First-principles data

DFT-HSE06 run on Cs2TaBr3ClI2 (Fmm2) finished: volume = 39.9 Å³ per atom
DFT-PBEsol run on Ru6CuRhAl16 (C2/m) finished: volume = 13.8 Å³ per atom
r2SCAN+rVV10 run on Zr2C (R-3m) finished: volume = 17.2 Å³ per atom
DFT-PBEsol run on Cu8TeSe3S4 (P1) finished: volume = 18.0 Å³ per atom
DFT-PBEsol run on KAgO2 (P2/m) finished: volume = 15.6 Å³ per atom
r2SCAN+SOC run on BaZn2Al5 (Immm) finished: volume = 20.0 Å³ per atom
SevenNet-l3i5 (machine-learned potential) run on LaRhNiSnSb (P4/nmm) finished: volume = 21.0 Å³ per atom
DFT-r2SCAN run on MgSc5Pt4 (P4/mmm) finished: volume = 18.7 Å³ per atom
DFT-r2SCAN run on Nb4GeC2Sb (P-6m2) finished: volume = 15.2 Å³ per atom
MACE-MPA-0 (machine-learned potential) run on V3PdCu (I4mm) finished: volume = 13.5 Å³ per atom
SevenNet-0 (machine-learned potential) run on TiPd2 (C2/m) finished: volume = 15.5 Å³ per atom
MACE-MPA-0 (machine-learned potential) run on Sr2Pd2Ga (Immm) finished: volume = 24.7 Å³ per atom
DFT-r2SCAN run on Zr4Os (P-1) finished: volume = 20.8 Å³ per atom
DFT-PBEsol run on GaBN2 (P-4m2) finished: volume = 8.4 Å³ per atom
DFT-r2SCAN run on NbRu2Zn (Immm) finished: volume = 14.5 Å³ per atom
MACE-MPA-0 (machine-learned potential) run on ScZr4Co5 (P4/mmm) finished: volume = 16.1 Å³ per atom
SevenNet-l3i5 (machine-learned potential) run on Ba2Mg6SiGe2 (Amm2) finished: volume = 26.9 Å³ per atom
DFT-r2SCAN run on Co3CuAl3 (Cm) (remark: doubtful) finished: volume = 12.5 Å³ per atom
PET-OMat-S (machine-learned potential) run on Zr2CoNiPd2Ge3 (Amm2) finished: volume = 15.8 Å³ per atom
CHGNet 0.3.0 (machine-learned potential) run on Zr3SiO (Cmcm) finished: volume = 16.8 Å³ per atom
MACE-MPA-0 (machine-learned potential) run on CsKO (C2/m) finished: volume = 36.8 Å³ per atom
DFT-r2SCAN run on Y3Sc2SiTe5 (C2/m) finished: volume = 29.7 Å³ per atom
r2SCAN+rVV10+SOC run on ZnTe (P4/nmm) finished: volume = 27.6 Å³ per atom [experimental value: ZnTe (F-43m): volume = 28.08 Å³/atom (diffraction)]
EAM (force field) run on Ti3Fe (Pm-3n) finished: volume = 16.3 Å³ per atom